Simulation summary

With HSE, we obtain for cryolite-type F₆Na₃Sc an electronic permittivity of 1.92, a refractive index of 1.39, a birefringence of 0.007, a reflectance below the gap of 0.026 and an electronic polarisability of 7.23 Å³ per formula unit. Measurements on F6Na3Sc (P21/c) find a refractive index of 1.368 (β, at 589 nm, in the basal plane).
Calculations on OS₂Sm₂ in No. 14 with HSE yield an electronic permittivity of 5.58, a refractive index of 2.36, a birefringence of 0.083, a reflectance below the gap of 0.164 and an electronic polarisability of 14.9 Å³ per formula unit.
Calculations on As₂SrZn₂ in No. 164 with HSE yield an electronic permittivity of 10.1, a refractive index of 3.18, a birefringence of 0.120, a reflectance below the gap of 0.272 and an electronic polarisability of 20.1 Å³ per formula unit.
With HSE, we obtain for HO₃PSn in No. 9 an electronic permittivity of 3.40, a refractive index of 1.84, a birefringence of 0.060, a reflectance below the gap of 0.088 and an electronic polarisability of 8.89 Å³ per formula unit.
With r2SCAN+U and HSE06, we obtain for B₂NiO₆Sn in No. 148 an electronic permittivity of 3.44, an ionic permittivity of 4.51, a refractive index of 1.86, a birefringence of 0.107, a reflectance below the gap of 0.090 and an electronic polarisability of 10.1 Å³ per formula unit.
Calculations on BaHfS3 in Pnma with HSE yield an electronic permittivity of 5.95, a refractive index of 2.44, a birefringence of 0.181, a reflectance below the gap of 0.175 and an electronic polarisability of 18.2 Å³ per formula unit.
Calculations on BaLaCuTe2S in Cmcm with HSE yield an electronic permittivity of 7.18, a refractive index of 2.68, a birefringence of 0.067, a reflectance below the gap of 0.208 and an electronic polarisability of 28.4 Å³ per formula unit.
With r²SCAN, we obtain for B₆O₁₈Sr₇Zr in No. 148 an electronic permittivity of 3.00, an ionic permittivity of 7.83, a refractive index of 1.73, a birefringence of 0.026, a reflectance below the gap of 0.072 and an electronic polarisability of 40.7 Å³ per formula unit.
With r²SCAN, we obtain for Ba₂F₇In in No. 14 an electronic permittivity of 2.39, an ionic permittivity of 5.88, a refractive index of 1.55, a birefringence of 0.009, a reflectance below the gap of 0.046 and an electronic polarisability of 12.2 Å³ per formula unit.
With r²SCAN, we obtain for NaDy(SO₄)₂·H₂O in No. 152 (remark: has imaginary modes) an electronic permittivity of 2.56, a refractive index of 1.60, a birefringence of 0.055, a reflectance below the gap of 0.053, an electronic polarisability of 13.9 Å³ per formula unit and a highest polar longitudinal frequency of 3809 cm-1.
Calculations on güggenite (Cu₂MgO₃) with PBEsol+U yield an electronic permittivity of 7.45, an ionic permittivity of 6.64, a refractive index of 2.73, a birefringence of 1.143, a reflectance below the gap of 0.215 and an electronic polarisability of 9.66 Å³ per formula unit.
Calculations on Ag₂FO₃P in No. 15 with r²SCAN yield an electronic permittivity of 3.34, an ionic permittivity of 5.06, a refractive index of 1.83, a birefringence of 0.062, a reflectance below the gap of 0.086 and an electronic polarisability of 9.82 Å³ per formula unit.
With r2SCAN and r2SCAN+rVV10, we obtain for Ge₃SeTe₂ in No. 156 an electronic permittivity of 33.5, an ionic permittivity of 54.0, a refractive index of 5.79, a birefringence of 0.654, a reflectance below the gap of 0.498 and an electronic polarisability of 33.6 Å³ per formula unit.
With HSE, we obtain for ZnInGaTe3S in P1 an electronic permittivity of 7.58, a refractive index of 2.75, a birefringence of 0.087, a reflectance below the gap of 0.218 and an electronic polarisability of 33.9 Å³ per formula unit.
Calculations on S₄Sc₂Zn in No. 227 with HSE yield an electronic permittivity of 6.15, a refractive index of 2.48, a birefringence of 0.000, a reflectance below the gap of 0.181 and an electronic polarisability of 21.8 Å³ per formula unit.
With r2SCAN and r2SCAN+rVV10, we obtain for Hf3ZrS8 in R-3m an electronic permittivity of 7.38, an ionic permittivity of 19.2, a refractive index of 2.72, a birefringence of 0.851, a reflectance below the gap of 0.213 and an electronic polarisability of 44.9 Å³ per formula unit.
Calculations on BBaCaFO₃ in No. 8 with HSE yield an electronic permittivity of 2.71, a refractive index of 1.65, a birefringence of 0.048, a reflectance below the gap of 0.060 and an electronic polarisability of 8.88 Å³ per formula unit.
Calculations on scacchite (Cl₂Mn) in No. 166 with r2SCAN+U+rVV10 and HSE06 yield an electronic permittivity of 3.15, an ionic permittivity of 3.38, a refractive index of 1.77, a birefringence of 0.139, a reflectance below the gap of 0.078 and an electronic polarisability of 6.83 Å³ per formula unit. Measurements on it find a refractive index of 1.622 (powder, at 589 nm, along c, grain immersion in white light).
With HSE, we obtain for Mg(ClO4)2 in P21/c an electronic permittivity of 2.27, a refractive index of 1.51, a birefringence of 0.006, a reflectance below the gap of 0.041 and an electronic polarisability of 10.0 Å³ per formula unit.
With r²SCAN, we obtain for Bi3SbO7 in P-1 an electronic permittivity of 5.29, an ionic permittivity of 32.2, a refractive index of 2.30, a birefringence of 0.134, a reflectance below the gap of 0.155 and an electronic polarisability of 23.2 Å³ per formula unit.
With HSE, we obtain for Al₂H₃O₉P₃ in No. 176 an electronic permittivity of 2.44, a refractive index of 1.56, a birefringence of 0.016, a reflectance below the gap of 0.048 and an electronic polarisability of 14.8 Å³ per formula unit.
Calculations on Al₇Te₁₀ in No. 155 with HSE yield an electronic permittivity of 6.88, a refractive index of 2.62, a birefringence of 0.072, a reflectance below the gap of 0.201 and an electronic polarisability of 86.4 Å³ per formula unit.
With r²SCAN, we obtain for GaO₉V₃ in No. 15 an electronic permittivity of 3.82, an ionic permittivity of 5.85, a refractive index of 1.95, a birefringence of 0.043, a reflectance below the gap of 0.104 and an electronic polarisability of 22.5 Å³ per formula unit.
With HSE, we obtain for AsMgPSr₂ in No. 36 an electronic permittivity of 7.02, a refractive index of 2.65, a birefringence of 0.056, a reflectance below the gap of 0.204 and an electronic polarisability of 22.0 Å³ per formula unit.